Calculated properties

| formula | symmetry | method | atomic volume [Å³ per atom] | lab value |
|---|---|---|---|---|
| tantalum niobium germanide (TaNbGe) | Fmmm | hybrid DFT (HSE06) | 16.8 | - |
| YSc4InN6 | Pmmm | vdW-DF3-opt2 | 12.1 | - |
| W-Mo-Ni-Al compound WMoNiAl | F4̄3m | SOGGA11 | 14.6 | - |
| Hf2SSe2Te | P3m1 | r2SCAN+D3(BJ) | 25.8 | - |
| CrB-type YSi | Cmcm | hybrid DFT (HSE06) | 21.5 | - |
| Cr3Si-type V₃Ge | - | HISS | 13.0 | volume = 13.55 Å³/atom (diffraction) |
| Ta-W-Ru compound Ta₂WRu | Fm3̄m | DFT (PBEsol) | 16.0 | - |
| sodium tantalum selenide (NaTaSe₂) | P6̄m2 | optB88-vdW | 20.8 | - |
| silver gallium iodide (AgGaI₄) | I4̄ | DFT (r2SCAN) | 41.1 | - |
| Cs₄Br₂IClF₄ | Amm2 | DFT (PBEsol) | 30.5 | - |
| Al₃In₃NP₅ | P3m1 | GFN1-xTB (tight binding) | 22.3 | - |
| magnesium cadmium sulfide (MgCdS₂) | I4̄2d | DFT (PBEsol) | 23.6 | - |
| Rb₂HOCl | P2₁/m | SevenNet-0 (machine-learned potential) | 25.7 | - |
| Sr-Mg-Ga compound SrMgGa₄ | P6̄m2 | rMS-RPBEl | 21.7 | - |
| Sc-Au-In compound Sc₃AuIn₂ | P4/mmm | PET-OMat-S (machine-learned potential) | 21.8 | - |
| InGaAs2 | Pmm2 | PET-MAD-S 1.6 (machine-learned potential) | 21.0 | - |